Task: estimate the r²SCAN result for ZnO (space group F-43m).
Answer: K0 150 GPa
When ZnO (wurtzite, P63mc) is measured, the bulk modulus is 142.6 GPa.

Q: What does r²SCAN give for Rb6GaP2 (space group Ibam)?
A: The K0 is 6 GPa.

Task: estimate the r²SCAN result for cubic AlSI (space group P213).
Answer: K0 8 GPa

Q: What does r²SCAN give for PbLuBi3Si3O13 (space group P63)?
A: The K0 is 84 GPa.

Task: estimate the r²SCAN result for NaAlSi2O6 jadeite.
Answer: K0 139 GPa
In the lab, it shows a bulk modulus of 135.5 GPa (single crystal, single-crystal X-ray P-V data to 8.31 GPa).

Task: estimate the r²SCAN result for triclinic Cs4Al2O4(O2) (space group P-1).
Answer: K0 28 GPa

Q: What does r²SCAN give for α-palladium dichloride?
A: The K0 is 14 GPa.

Q: What does r2SCAN+rVV10 give for AgBiHg2Ti4O12 (space group Immm)?
A: The K0 is 211 GPa.

Task: estimate the r²SCAN result for HfZrCu2 (space group P1).
Answer: K0 132 GPa

Q: What does r²SCAN give for rhombohedral K2Cu3O2I (space group R-3m)?
A: The K0 is 17 GPa.

Q: What does r²SCAN give for cubic Sr8Ni7H24 (space group Pm-3m)?
A: The K0 is 67 GPa.

Q: What does r²SCAN give for Cs6Sr2Si2S8IBr (space group P21)?
A: The K0 is 15 GPa.

Q: What does r²SCAN give for orthorhombic BeP2 (beryllium diphosphide) (space group Pna21)?
A: The K0 is 87 GPa.

Q: What does r²SCAN give for SiOS (space group I-43m)?
A: The K0 is 12 GPa.

Q: What does r²SCAN give for monoclinic SrTa4O8 (space group Cm)?
A: The K0 is 187 GPa.

Q: What does r2SCAN+rVV10 give for B3 beryllium telluride?
A: The K0 is 61 GPa.
In experiments on it, the bulk modulus is 66.8 GPa.

Task: estimate the r²SCAN result for tetragonal VMnCo2Sb2 (space group P-4m2).
Answer: K0 130 GPa

Task: estimate the r²SCAN result for triclinic Pb3Ti4SnW4O24 (space group P1).
Answer: K0 114 GPa

Task: estimate the r2SCAN+U result for triclinic cupric tungstate.
Answer: K0 125 GPa
In experiments on it, the bulk modulus is 139 GPa.

Q: What does r2SCAN+rVV10 give for trigonal ScGeSe3 (space group P-31m)?
A: The K0 is 31 GPa.

Task: estimate the r²SCAN result for tetragonal TlAuGeTe3 (space group P4/mcc).
Answer: K0 18 GPa

Q: What does r2SCAN+rVV10 give for tetragonal K2MgH4 (space group I4/mmm)?
A: The K0 is 26 GPa.

Task: estimate the r²SCAN result for tetragonal Y2ReO5 (space group I4/m).
Answer: K0 165 GPa

Q: What does r²SCAN give for BaGeN2 (space group Cmce)?
A: The K0 is 96 GPa.